First-principles data

Crystal	Symmetry	Case	measured	Functional	Remark	Result
ordered AlP0.6As0.4	R3m	-	-	r²SCAN	-	conduction-band effective mass 0.33 m0
Ba2ZnO2Br2	C2/m	with the lattice vectors of Sr2ZnO2Br2	-	GGA-PBEsol	-	frequency of the lowest Γ-point optical mode (negative values denote imaginary frequencies) 73.57 1/cm; average high-frequency dielectric constant 4.258; n∞ (orientational average) 2.063
ordered Ca2NCl0.5I0.5	P-6m2	-3% strain along [11-20], no Poisson relaxation	-	r²SCAN	-	frequency of the lowest Γ-point optical mode (negative values denote imaginary frequencies) 66.39 1/cm
MnCoSi4	P4/mmm	on the lattice of MnOsSi4	-	GGA-PBEsol	-	frequency of the lowest Γ-point optical mode (negative values denote imaginary frequencies) 104.5 1/cm
PtAg3	Pm-3m	-	-	EAM (force field)	-	average volume per atom 15.9 Å³ per atom
HfS2	Fd-3m	-	-	GGA-PBEsol	-	longitudinal wave speed cL in a polycrystal 3.804 km/s; transverse wave speed cT in a polycrystalline solid 2.275 km/s; θD from elastic constants 267.2 K
HfIrAuSn	I-4m2	-	-	r²SCAN	-	ΔEf -0.40 eV atom⁻¹
K2PbZnF6	Fm-3m	-	-	r²SCAN	-	frequency of the lowest Γ-point optical mode (negative values denote imaginary frequencies) -97.54 1/cm; average high-frequency dielectric constant 2.438; n∞ (orientational average) 1.562; refractive index difference ne − no 0.000
AuCu2Sn	I-4m2	-	-	GGA-PBEsol	without LO-TO splitting	top zone-centre optical mode 170 1/cm
SrSnSe2	R-3m	-	-	WC	-	hole effective mass mh* harmonically averaged over directions 0.296 m0
YBS3	C2/m	ε_biax = +1.5% in the (001) plane	-	HSE	without LO-TO splitting	top zone-centre optical mode 695 1/cm
YRuZn2	I4/mmm	-	-	GGA-PBEsol	-	resistivity ρ at 300 K 15.4 μΩ cm
RbLiSe	P-6m2	-	-	PET-OMat-S+D3(BJ) (machine-learned potential)	-	B0 24 GPa
In2TeSe	P1	-	-	B1WC	doubtful: it includes the strain energy of another functional's geometry	ΔH_mix relative to InSe (C2/m) and InTe (C2/m) 6.048 meV per atom
K4ZnSb2	R-3m	ε_biax = +2% in the (10-10) plane	-	GGA-PBEsol	-	elastic strain energy 3.137 meV per atom; mean in-plane stress σ∥ (positive = tensile) 0.585 GPa
double perovskite Sr2AlTaO6	Fm-3m	uniaxial strain ε = +2.4% along [001]	-	r²SCAN	without LO-TO splitting	top zone-centre optical mode 862 1/cm
Ca2La2Rh	P4/mmm	-	-	GGA-PBEsol	doubtful	ρ0 × λ (∥ c) 23.15 10⁻¹⁶ Ω m²
Ta5VPd4	Cmmm	-	-	r²SCAN	-	ΔEf -0.29 eV atom⁻¹
Zr4C3N	Cmmm	-	-	GGA-PBEsol	-	resistivity ρ at 300 K 14.6 μΩ cm
Al2NP	R3m	under biaxial strain of -4.5% in the (0001) plane, other dimensions fixed	-	HSE	-	calculated energy band gap 0.00 eV
alpha-HgS	-	ε_biax = -0.8% in the (11-20) plane	unstrained HgS (P3221): volume = 23.55 Å³/atom (diffraction)	HSE06+D3(BJ)	-	average volume per atom 22.7 Å³ per atom
rhombohedral graphite (C)	-	uniaxial strain ε = +2% along [11-20]	unstrained C (R-3m): volume = 8.74 Å³/atom (diffraction)	rVV10	-	average volume per atom 9.1 Å³ per atom
CrPtS2	R-3m	-	-	GGA-PBEsol	-	average volume per atom 14.4 Å³ per atom
ordered Mg0.5Cd0.5S	R3m	ε_biax = -0.75% in the (0001) plane	-	r²SCAN	-	elastic strain energy 1.010 meV per atom; mean in-plane stress σ∥ (positive = tensile) -0.792 GPa